Computed values

formula & space group & system & theory & remark & result & measured \\
\hline
TiSn9O20 & C2/m & - & strained cells' stresses (r²SCAN) & - & longitudinal elastic stiffness given to AMSET 343 GPa & - \\
La3CoGa10 & Immm & spin-orbit: if heavy & isotropic Eliashberg theory in r²SCAN & - & superconducting critical temperature T_c (isotropic Migdal–Eliashberg, r2SCAN, with any spin–orbit coupling correction) 0.0 K & - \\
SnSbO₂Cl & I4mm & - & HSE06+D3 & - & calculated band-gap energy 2.10 eV & - \\
CoLaN₃ & C2/m & temperature: 900, carriers: electrons, doping: 19 & r2SCAN & - & longitudinal elastic stiffness given to AMSET 111 GPa & - \\
CuZr₄P & P4/mcc & - & phonons alone in r²SCAN, at 300 K & - & r2SCAN electron mean free path at room temperature, including any spin-orbit correction 3.0 nm; phonon-limited electrical resistivity at room temperature 64.90 μΩ·cm & - \\
(111) Sc₂O surface & Fd3̄m & - & r2SCAN & - & vacuum work function 3.67 eV & - \\
BiTl₂SbTe₄ & P2/m & - & strained cells' levels (r²SCAN, without spin-orbit coupling) & - & valence-band deformation potential 4.8 eV & - \\
CrBaN₂ & P4/nmm & - & r2SCAN & the magnetic order is undecided & largest atomic magnetic moment 1.64 Bohr magnetons; net magnetization 0.39 T; absolute spin polarisation at the Fermi level 100 %; E(lowest non-FM order) − E(FM) 0.0 meV per magnetic atom & - \\
BaGeO3 & P63/mmc & - & HSE06 & - & calculated band-gap energy 5.57 eV & - \\
(520) AuBaSi surface & P2₁3 & - & r2SCAN & - & surface energy per unit area 0.72 J m-2 & - \\
LaFe4Sb12 & Im-3 & (111) surface & r2SCAN & - & surface energy per unit area 0.91 J m-2 & - \\
Au₂Y₅ & C2/c & - & r2SCAN & - & atomic volume 28.3 A^3/atom & - \\
Bi₃LaTe₆ & R3m & - & HSE06 & without spin-orbit coupling & calculated band-gap energy 0.99 eV & - \\
ordered ZnSn₀.₅Si₀.₅N₂ & Pmn2₁ & - & r2SCAN & - & E_form -0.50 eV per atom & - \\
Ir₇Mn₄Ge₆ & Im3̄m & - & r²SCAN, with independent particles & - & imaginary part of the film's refractive index at 193 nm 1.83; film n at 193 nm 1.96; layer thickness d (OD = 3, λ = 193 nm) 58 nm & - \\
CoK₅O₂Se & P4/mmm & - & HSE06 with independent particles, at long wavelengths & - & static birefringence Δn (HSE06, IPA) 0.089; independent-particle refractive index n(λ → ∞) from the HSE06 band structure 1.81 & - \\
barylite-1O (Be₂BaSi₂O₇) & - & - & r2SCAN & - & E_form -3.16 eV per atom & - \\
CsAgTe3 & C2/c & - & r²SCAN+rVV10 & - & atomic volume 37.5 A^3/atom & - \\
CuRhBa₂ & P6₃/mmc & - & vdW-DF3-opt2 & - & atomic volume 33.9 A^3/atom & - \\
Nb₂Ca₂O₇ & P1̄ & - & r2SCAN & - & mass density 3.92 g cm⁻³; decomposition energy (negative if stable) 61 meV atom⁻¹; E_coh 6.50 eV per atom & Nb2Ca2O7 (P21): density 4.39 g/cm³ \\
strontium-intercalated graphite (SrC₆) & - & - & r2SCAN & - & TD-DFT optical penetration depth δ_p at λ = 30.4 nm 28.1 nm; TD-DFT optical penetration depth δ_p at λ = 58.4 nm 7.5 nm; R(30.4 nm) from TDDFT 1.77 %; R(58.4 nm) from TDDFT 12.5 % & - \\
(107) Pt₂Pd₃ surface & I4/mmm & - & PBEsol & - & surface energy per unit area 1.89 J m-2 & - \\
pyrite-type MgTe2 & Pa-3 & - & r2SCAN & - & calculated band-gap energy 1.40 eV & - \\
MgFeAl5 & P4/mmm & - & r2SCAN & - & E_form -0.07 eV per atom & - \\
ErSCl & Pmmn & - & HSE06+D3 & 4f levels left out & calculated E_g^dir 3.79 eV & - \\
Y2CH & P3m1 & - & r2SCAN & - & atomic volume 17.4 A^3/atom & - \\
spinel Cr₂MgO₄ & - & temperature: 300 & PBEsol & without scattering by spins & phonon thermal conductivity κ_ph in the best heat-conducting direction at room temperature (Boltzmann transport, PBEsol functional) 35.10 W/m-K; orientation-averaged κ_ph at room temperature with all elements monoisotopic, from PBEsol Boltzmann transport 35.57 W/m-K; lattice thermal conductivity along the a axis at room temperature from the Boltzmann transport equation with the PBEsol functional 35.10 W/m-K; b-axis lattice thermal conductivity κ_lat at room temperature (PBEsol, phonon BTE) 35.10 W/m-K; κ_L along the c axis at room temperature from the phonon BTE with PBEsol 35.10 W/m-K & - \\
ordered AgIn₀.₅Al₀.₅O₂ & P3̄m1 & - & HSE06 & - & calculated E_g^dir 3.00 eV & - \\
Zn₂CdTe₃ & Cc & - & r²SCAN, of the electrons alone, at long wavelengths & - & birefringence Δn 0.013; real part of the refractive index 2.790 & - \\
ordered AgIn₀.₅Ga₀.₅S₂ & I4̄ & - & G0W0@r²SCAN, with spin-orbit coupling where it matters, at 300 K & - & conduction-band density of states mass from G₀W₀ 0.17 m₀ & - \\
InCd₂NaTe₄ & I4̄2m & - & HSE06 & - & calculated E_g^dir 1.68 eV; calculated fundamental gap including spin–orbit effects 1.42 eV; mass density 4.90 g cm⁻³; decomposition energy (negative if stable) 13 meV atom⁻¹ & - \\
orthorhombic Ca₂Si & - & - & r2SCAN & - & E_form -0.55 eV per atom & formation enthalpy -168 kJ/mol (powder, 298 K, Knudsen effusion mass spectrometry and microbalance) \\